Computed values

At the HSE06 level, monoclinic Cu12Mo3O16(SO4)5 (space group #6) shows a calculated band gap Eg of 2.88 eV. According to HSE06, C8H18N2NiS2 (space group Pc) has a calculated band gap Eg of 3.54 eV. At the HSE06 level, MgTi2O4 (space group P1) shows a calculated band gap Eg of 2.07 eV. According to HSE06, tetragonal CsPb2Br5 (space group I4/mcm) has a calculated band gap Eg of 3.87 eV. Experiment gives CsPb2Br5 (I4/mcm) an optical gap of 3.54 eV (tetragonal layered, powder, solid-state electronic absorption). At the HSE06 level, orthorhombic Mg3FeSi2O8 (space group #26) shows a calculated band gap Eg of 3.73 eV. At the r2SCAN level, monoclinic Zr2CoIrBi2 (space group #6) shows a calculated band gap Eg of 1.01 eV. At the r2SCAN level, orthorhombic Ba8Au3N (space group #21) shows a calculated band gap Eg of 0.00 eV. At the r2SCAN level, rhombohedral Na2CuSnCl6 (space group #146) shows a calculated band gap Eg of 0.00 eV. According to HSE06, rhombohedral SnTaV3O12 (space group #161) has a calculated band gap Eg of 4.03 eV. According to HSE06, Rb3La3NpSe8 (space group R-3m) has a calculated band gap Eg of 2.53 eV. At the HSE06 level, monoclinic C5H11GdO8 (space group #11) shows a calculated band gap Eg of 6.82 eV. According to HSE06, orthorhombic YMnAlS4 (space group #74) has a calculated band gap Eg of 1.51 eV. According to r2SCAN, Na3Li2IO6 (space group C2/m) has a calculated band gap Eg of 3.05 eV. At the HSE06 level, rhombohedral Cs4La3PuTe8 (space group #166) shows a calculated band gap Eg of 1.92 eV. At the HSE06 level, monoclinic Ni2PtSe6 (space group #12) shows a calculated band gap Eg of 0.00 eV. According to HSE06, tetragonal SrSnSe2 (space group #123) has a calculated band gap Eg of 0.28 eV. At the r2SCAN+U level, monoclinic Na3CaMgCr3Si8O24 (space group #3) shows a calculated band gap Eg of 3.31 eV. At the HSE06 level, monoclinic Na3PaCl7 (space group #8) shows a calculated band gap Eg of 3.28 eV. At the r2SCAN level, tetragonal ThMgGe2 (space group #139) shows a calculated band gap Eg of 0.00 eV. According to r2SCAN, tetragonal CaPd4In8 (space group #139) has a calculated band gap Eg of 0.00 eV. At the HSE06 level, Cs2CeI4Br2 (space group C2/m) shows a calculated band gap Eg of 1.83 eV. According to HSE06, trigonal Ta2NbSe4S2 (space group #156) has a calculated band gap Eg of 0.00 eV. At the HSE06 level, Rb3(AsF6)Cl2 (space group C2/m) shows a calculated band gap Eg of 4.96 eV. At the HSE06 level, orthorhombic Sr3(Se2O5)(SeO3)Cl2 (space group #62) shows a calculated band gap Eg of 4.93 eV. According to HSE06, trigonal BiB2O4(OH) (space group #144) has a calculated band gap Eg of 5.14 eV. Measurements on BiB2O4(OH) (P31) find a band gap of 4.28 eV (powder, 295 K, UV-Vis diffuse reflectance). According to HSE06, Rb2HgO2 (space group I4/mmm) has a calculated band gap Eg of 3.52 eV. According to HSE06, cubic Cs2AgCeI6 (space group #225) has a calculated band gap Eg of 3.80 eV. At the HSE06 level, monoclinic Rb4CuAuP2 (space group #12) shows a calculated band gap Eg of 1.65 eV. According to GW (G₀W₀@r2SCAN), Sr3HfTi2O9 (space group P-3m1) has a calculated band gap Eg of 4.22 eV. At the HSE06 level, YFeIrO6 (space group P-31c) shows a calculated band gap Eg of 1.28 eV. At the r2SCAN level, Bi6TeO12 (space group R-3) shows a calculated band gap Eg of 2.91 eV. According to HSE06, Eu5V3O7S6 (space group Pmmn) has a calculated band gap Eg of 0.00 eV.